First-principles data

Within PET-OMat-S (machine-learned potential), Rh4Ni3Ge in I4/mmm is found to have a volume of 12.9 Å3/atom.
Within HSE, a (100)-oriented tetragonal Al1 Ba1 F1 Si1 surface in #129 (12.6 Å thick film) is found to have a calculated bandgap of 0.31 eV.
SrAgO2 in C2/m was studied in LDA (remark: doubtful: it includes the strain energy of another functional's geometry), where its formation energy per atom equals -1.76 eV/atom.
a (11-20)-oriented rhombohedral ordered Sr0.375Ca0.625 surface in #166 (4.0 Å thick film) was studied in GGA-PBEsol, where its calculated bandgap equals 0.00 eV.
Pb incorporated on the Au sublattice in orthorhombic Au1 Bi1 Ca1 in #36 (1 of 8 replaced) was studied in HSE, where its DOS within ~0.4 eV of EF equals 0.236 states/eV per atom.
Within MACE-MPA-0 (machine-learned potential), ZnHf2O5 in Cmcm is found to have a volume of 13.8 Å3/atom.
Within HISS, a neutral Ag vacancy (next to 7 Ag and 6 Cu) in monoclinic Ag5 Al1 Cu6 in #8 (cell size N_atoms = 36) is found to have a DOS within ~0.4 eV of EF of 0.208 states/eV per atom.
Within GGA-PBEsol, a neutral Ga vacancy (site 6 of 6) in Ga6P2AsSb3 in P1 (24-atom cell) is found to have a calculated HOMO-LUMO gap of 0.000 eV.
Within GGA-PBEsol, Sb incorporated on the Si sublattice (site 4 of 4) in monoclinic Ni3 Ru1 Si4 Ti4 in #6 (1 of 8 replaced) is found to have a DOS within ~0.4 eV of EF of 0.668 states/eV per atom.
A neutral Ag self-interstitial in tetragonal Ag1 La2 Ni3 Si4 in #115 (cell size N_atoms = 30) was studied in GGA-PBEsol, where its DOS within ~0.4 eV of EF equals 0.452 states/eV per atom.
EuAl2Ge2 in P-3m1 was studied in SOGGA, where its magnetization M equals 1.37 μB/atom. In the lab, it shows a saturation moment per atom of 1.4 μB (trigonal CaAl2Si2-type, single crystal, 2 K, isothermal magnetization).
Within LDA, orthorhombic Co1 Pt2 W1 in #63 is found to have a magnetization M of 0.13 μB/atom.